Na$_{2}$MnFeF$_{6}$ (space group P4/mbm)
functional: PBE+U
volume per atom: 13.6 Å³ per atom

FePtPdNi (space group Pmmm)
functional: PBEsol
formation energy from the elements: -0.12 eV per atom

CoRhAs (space group P$\bar{6}$2m), at 4 GPa
functional: r2SCAN
density of states N(E) averaged over approximately E$_{F}$ ± 0.2 eV: 0.594 states/eV per atom
spin polarization near the Fermi level: -57.25 %
largest atomic spin magnetic moment: 1.467 μB

rhombohedral GeTe
functional: PBE
volume per atom: 27.9 Å³ per atom
measured: GeTe (Fm-3m): volume = 27.16 Å³/atom (diffraction)

L10 NiZn (space group P4/mmm), +1% uniaxial strain along [110], other dimensions held
functional: optB88-vdW
density of states N(E) averaged over approximately E$_{F}$ ± 0.2 eV: 0.310 states/eV per atom
E(ε) − E(0): 0.801 meV/atom
σ (uniaxial, tension positive): 2.039 GPa

SnSi$_{3}$O$_{8}$ (space group Immm)
functional: PBE
ρ$_{calc}$: 4.981 g/cm^3
mean nearest-neighbour distance: 1.799 Å
length of lattice vector a: 6.182 Å
cell length b: 6.320 Å
lattice parameter c: 11.30 Å

Mn2SeTe (space group P-6m2)
functional: SevenNet-l3i5 (machine-learned potential)
B$_{0}$: 55 GPa

NbW (space group Cmmm), +0.75% uniaxial strain along [010]
functional: PBE
volume per atom: 17.0 Å³ per atom